{"compound": "SnGe3S4", "space_group": "Pmmm", "method": "DFT (PBEsol)", "a-axis lattice constant [Å]": 3.842, "length of lattice vector b [Å]": 5.456, "c lattice constant [Å]": 7.718, "crystal density [g/cm³]": 4.770, "mean nearest-neighbor separation [Å]": 2.685}
{"compound": "orthorhombic Nb7In", "space_group": "Cmmm, No. 65", "system": "under an applied pressure of 3 GPa", "method": "r2SCAN meta-GGA", "a-axis lattice constant [Å]": 6.566, "length of lattice vector b [Å]": 13.02, "c lattice constant [Å]": 3.376, "crystal density [g/cm³]": 8.810, "mean nearest-neighbor separation [Å]": 2.842, "mean first-shell distance at the Nb site [Å]": 3.029}
{"compound": "monoclinic ZrTi3Se12", "space_group": "Cm, No. 8", "system": "uniaxial strain ε = -1% along [100]", "method": "HSE06+D3", "a-axis lattice constant [Å]": 10.50, "length of lattice vector b [Å]": 7.187, "c lattice constant [Å]": 10.20, "crystal density [g/cm³]": 5.553, "mean nearest-neighbor separation [Å]": 2.456, "d_min(Zr–first shell) [Å]": 2.679}
{"compound": "hexagonal CsHfI3", "space_group": "P6_3/mmc, No. 194", "method": "r2SCAN meta-GGA", "a-axis lattice constant [Å]": 8.744, "c lattice constant [Å]": 6.050, "crystal density [g/cm³]": 5.737, "mean nearest-neighbor separation [Å]": 3.160}
{"compound": "tetragonal Ca2GeO4", "space_group": "I4/mmm, No. 139", "system": "under an applied pressure of 16 GPa", "method": "HSE06 hybrid DFT", "a-axis lattice constant [Å]": 3.616, "c lattice constant [Å]": 11.47, "crystal density [g/cm³]": 4.802, "mean nearest-neighbor separation [Å]": 1.933, "avg. NN distance at the Ge site (6 neighbors) [Å]": 1.828, "observed": "Ca2GeO4 (K2NiF4 type, I4/mmm) at ambient pressure: a = 3.7, c = 11.88 Å (298 K, X-ray powder diffraction), density = 4.42 g/cm³ (298 K, X-ray density, X-ray powder diffraction)"}
{"compound": "orthorhombic Cs2SnBrCl3I2", "space_group": "Fmm2, No. 42", "method": "HSE06 hybrid DFT", "a-axis lattice constant [Å]": 10.82, "length of lattice vector b [Å]": 11.38, "c lattice constant [Å]": 11.50, "crystal density [g/cm³]": 3.869, "mean nearest-neighbor separation [Å]": 2.890}
{"compound": "orthorhombic CoPt6Ni5", "space_group": "Cmmm, No. 65", "method": "DFT (PBEsol)", "a-axis lattice constant [Å]": 3.782, "length of lattice vector b [Å]": 11.37, "c lattice constant [Å]": 7.175, "crystal density [g/cm³]": 16.39, "mean nearest-neighbor separation [Å]": 2.599}
{"compound": "orthorhombic CsRb3P2Br10", "space_group": "Pmm2, No. 25", "method": "HSE06 hybrid DFT", "a-axis lattice constant [Å]": 7.954, "length of lattice vector b [Å]": 7.984, "c lattice constant [Å]": 9.553, "crystal density [g/cm³]": 3.422, "mean nearest-neighbor separation [Å]": 2.774, "d_min(Rb–first shell) [Å]": 3.656}
{"compound": "Zr3Au2In", "space_group": "P4/mmm", "system": "-1% uniaxial strain along [001]", "method": "r2SCAN meta-GGA", "a-axis lattice constant [Å]": 3.155, "c lattice constant [Å]": 12.25, "crystal density [g/cm³]": 10.65, "mean nearest-neighbor separation [Å]": 2.994, "d_min(Au–first shell) [Å]": 2.963, "longest Au bond length in the first coordination shell [Å]": 3.155}
{"compound": "hexagonal NbNi2", "space_group": "P6_3/mmc, No. 194", "method": "r2SCAN meta-GGA", "a-axis lattice constant [Å]": 4.761, "c lattice constant [Å]": 7.748, "crystal density [g/cm³]": 9.184, "mean nearest-neighbor separation [Å]": 2.484, "d_min(Ni–first shell) [Å]": 2.355, "longest Ni bond length in the first coordination shell [Å]": 2.406}
{"compound": "tetragonal CoNiP", "space_group": "P4/nmm, No. 129", "method": "r2SCAN meta-GGA", "a-axis lattice constant [Å]": 3.357, "c lattice constant [Å]": 5.673, "crystal density [g/cm³]": 7.721, "mean nearest-neighbor separation [Å]": 2.144, "d_min(Ni–first shell) [Å]": 2.243, "longest Ni bond length in the first coordination shell [Å]": 2.374}
{"compound": "tetragonal Mo2FeB2", "space_group": "P4/mbm, No. 127", "system": "+2.4% (110) biaxial strain", "method": "r2SCAN meta-GGA", "a-axis lattice constant [Å]": 5.801, "c lattice constant [Å]": 3.218, "crystal density [g/cm³]": 8.265, "mean nearest-neighbor separation [Å]": 2.138, "d_min(Mo–first shell) [Å]": 2.335, "longest Mo bond length in the first coordination shell [Å]": 2.383, "observed": "unstrained Mo2FeB2 (P4/mbm): a = 5.79, c = 3.146 Å (powder XRD), density = 8.441 g/cm³"}
{"compound": "tetragonal RbCuMnTe2", "space_group": "I-4m2, No. 119", "system": "uniaxial strain ε = -2.4% along [001]", "method": "HSE06 hybrid DFT", "a-axis lattice constant [Å]": 4.435, "c lattice constant [Å]": 15.06, "crystal density [g/cm³]": 5.147, "mean nearest-neighbor separation [Å]": 2.954, "d_min(Mn–first shell) [Å]": 2.741, "longest Mn bond length in the first coordination shell [Å]": 3.136}
{"compound": "trigonal SrCa2As2", "space_group": "P-3m1, No. 164", "method": "r2SCAN meta-GGA", "a-axis lattice constant [Å]": 4.811, "c lattice constant [Å]": 7.634, "crystal density [g/cm³]": 3.447, "mean nearest-neighbor separation [Å]": 2.990}
{"compound": "orthorhombic V4AlB5", "space_group": "Amm2, No. 38", "method": "r2SCAN meta-GGA", "a-axis lattice constant [Å]": 2.955, "length of lattice vector b [Å]": 3.017, "c lattice constant [Å]": 21.31, "crystal density [g/cm³]": 4.979, "mean nearest-neighbor separation [Å]": 2.031, "d_min(V–first shell) [Å]": 2.166}
{"compound": "CdGa4Sb4Se", "space_group": "R3m", "system": "-0.8% biaxial strain in the (0001) plane", "method": "HSE06 hybrid DFT", "a-axis lattice constant [Å]": 4.302, "c lattice constant [Å]": 53.46, "crystal density [g/cm³]": 5.565, "mean nearest-neighbor separation [Å]": 2.606, "d_min(Ga–first shell) [Å]": 2.445, "longest Ga bond length in the first coordination shell [Å]": 2.665}
{"compound": "Cu2ZnGa2S5", "space_group": "Cm", "system": "-1.2% biaxial strain in the (010) plane", "method": "r2SCAN meta-GGA", "a-axis lattice constant [Å]": 19.26, "length of lattice vector b [Å]": 3.780, "c lattice constant [Å]": 5.290, "crystal density [g/cm³]": 4.414, "mean nearest-neighbor separation [Å]": 2.263, "d_min(Ga–first shell) [Å]": 2.244}
{"compound": "tetragonal Ti5RuFe4", "space_group": "P4/mmm, No. 123", "system": "uniaxial strain ε = +0.8% along [110]", "method": "r2SCAN meta-GGA", "a-axis lattice constant [Å]": 2.977, "c lattice constant [Å]": 14.81, "crystal density [g/cm³]": 7.136, "mean nearest-neighbor separation [Å]": 2.558, "d_min(Ru–first shell) [Å]": 2.609, "longest Ru bond length in the first coordination shell [Å]": 2.629}
{"compound": "tetragonal NpCuPO", "space_group": "P4/nmm, No. 129", "system": "uniaxial strain ε = +1.6% along [001]", "method": "DFT (PBEsol)", "a-axis lattice constant [Å]": 3.693, "c lattice constant [Å]": 8.193, "crystal density [g/cm³]": 10.33, "mean nearest-neighbor separation [Å]": 2.309, "d_min(O–first shell) [Å]": 2.269, "longest O bond length in the first coordination shell [Å]": 2.269, "observed": "unstrained NpCuPO (P4/nmm): a = 3.773 Å (single crystal, 100 K, single-crystal X-ray diffraction)"}
{"compound": "ZrSnPt3Se10", "space_group": "P3m1", "system": "+1.6% biaxial strain in the (0001) plane", "method": "r²SCAN+D3(BJ)", "a-axis lattice constant [Å]": 3.815, "c lattice constant [Å]": 27.44, "crystal density [g/cm³]": 7.609, "mean nearest-neighbor separation [Å]": 2.600, "d_min(Zr–first shell) [Å]": 2.694, "longest Zr bond length in the first coordination shell [Å]": 2.701}
{"compound": "monoclinic C6Br4O6Ru2", "space_group": "C2/m, No. 12", "system": "under an applied pressure of 2 GPa", "method": "HSE06+D3", "a-axis lattice constant [Å]": 10.29, "length of lattice vector b [Å]": 7.186, "c lattice constant [Å]": 9.099, "crystal density [g/cm³]": 3.565, "mean nearest-neighbor separation [Å]": 1.532, "d_min(Br–first shell) [Å]": 2.538}
{"compound": "LaYScGaC", "space_group": "Pmmm", "system": "+0.8% biaxial strain in the (001) plane", "method": "r2SCAN meta-GGA", "a-axis lattice constant [Å]": 4.572, "length of lattice vector b [Å]": 5.043, "c lattice constant [Å]": 15.06, "crystal density [g/cm³]": 5.086, "mean nearest-neighbor separation [Å]": 2.589, "d_min(Sc–first shell) [Å]": 2.286}
{"compound": "tetragonal WMnFeGa", "space_group": "P4_222, No. 93", "system": "under an applied pressure of 10 GPa", "method": "r2SCAN meta-GGA", "a-axis lattice constant [Å]": 5.783, "c lattice constant [Å]": 5.770, "crystal density [g/cm³]": 12.54, "mean nearest-neighbor separation [Å]": 2.492, "d_min(Mn–first shell) [Å]": 2.481, "longest Mn bond length in the first coordination shell [Å]": 2.524}
{"compound": "tetragonal CoPtSi", "space_group": "P4/nmm, No. 129", "system": "uniaxial strain ε = -2.25% along [001]", "method": "r2SCAN meta-GGA", "a-axis lattice constant [Å]": 3.608, "c lattice constant [Å]": 5.773, "crystal density [g/cm³]": 12.46, "mean nearest-neighbor separation [Å]": 2.280, "d_min(Si–first shell) [Å]": 2.250, "longest Si bond length in the first coordination shell [Å]": 2.658}
{"compound": "GeSb6S10", "space_group": "R-3m", "system": "-1.5% biaxial strain in the (0001) plane", "method": "r²SCAN+rVV10", "a-axis lattice constant [Å]": 3.819, "c lattice constant [Å]": 94.29, "crystal density [g/cm³]": 4.701, "mean nearest-neighbor separation [Å]": 2.677, "d_min(Ge–first shell) [Å]": 2.686, "longest Ge bond length in the first coordination shell [Å]": 2.686}
{"compound": "orthorhombic Y4CoCuS2", "space_group": "Amm2, No. 38", "system": "+1.5% (001) biaxial strain", "method": "r2SCAN meta-GGA", "a-axis lattice constant [Å]": 4.014, "length of lattice vector b [Å]": 3.906, "c lattice constant [Å]": 21.91, "crystal density [g/cm³]": 5.244, "mean nearest-neighbor separation [Å]": 2.682, "d_min(Cu–first shell) [Å]": 2.483}
{"compound": "GdMn2Si2", "space_group": "I4/mmm", "method": "DFT (PBEsol)", "a-axis lattice constant [Å]": 3.858, "c lattice constant [Å]": 10.26, "crystal density [g/cm³]": 7.032, "mean nearest-neighbor separation [Å]": 2.470, "d_min(Si–first shell) [Å]": 2.338, "longest Si bond length in the first coordination shell [Å]": 2.489, "observed": "a = 3.947 Å (X-ray diffraction)"}
{"compound": "rhombohedral Hf2VS6", "space_group": "R-3, No. 148", "system": "under an applied pressure of 2 GPa", "method": "r²SCAN+D3(BJ)", "a-axis lattice constant [Å]": 6.040, "c lattice constant [Å]": 16.72, "crystal density [g/cm³]": 5.659, "mean nearest-neighbor separation [Å]": 2.422, "d_min(Hf–first shell) [Å]": 2.506, "longest Hf bond length in the first coordination shell [Å]": 2.507}
{"compound": "Ir3Co", "space_group": "Imm2", "system": "spins parallel", "method": "DFT (PBEsol)", "a-axis lattice constant [Å]": 2.694, "length of lattice vector b [Å]": 8.559, "c lattice constant [Å]": 4.639, "crystal density [g/cm³]": 19.73, "mean nearest-neighbor separation [Å]": 2.634}
{"compound": "monoclinic Mg2Hg5STe6", "space_group": "Cm, No. 8", "method": "HSE06 hybrid DFT", "remark": "doubtful: two programs disagree under PBEsol", "a-axis lattice constant [Å]": 32.55}
{"compound": "monoclinic Cu2ZnSiS3Te", "space_group": "Cm, No. 8", "system": "Cm atomic arrangement with 50% mixed pairs", "method": "DFT (PBEsol)", "a-axis lattice constant [Å]": 7.685, "length of lattice vector b [Å]": 7.523, "c lattice constant [Å]": 6.571, "crystal density [g/cm³]": 4.732, "mean nearest-neighbor separation [Å]": 2.260}
{"compound": "tetragonal Cu2CdGeSe4", "system": "+1% (001) biaxial strain", "method": "r2SCAN meta-GGA", "a-axis lattice constant [Å]": 5.835, "c lattice constant [Å]": 10.94, "crystal density [g/cm³]": 5.602, "mean nearest-neighbor separation [Å]": 2.445, "d_min(Ge–first shell) [Å]": 2.410, "longest Ge bond length in the first coordination shell [Å]": 2.410, "observed": "unstrained Cu2CdGeSe4 (stannite, I-42m): density = 5.707 g/cm³ (300 K, X-ray); unstrained Cu2CdGeSe4 (α, stannite type, I-42m): a = 5.747 Å"}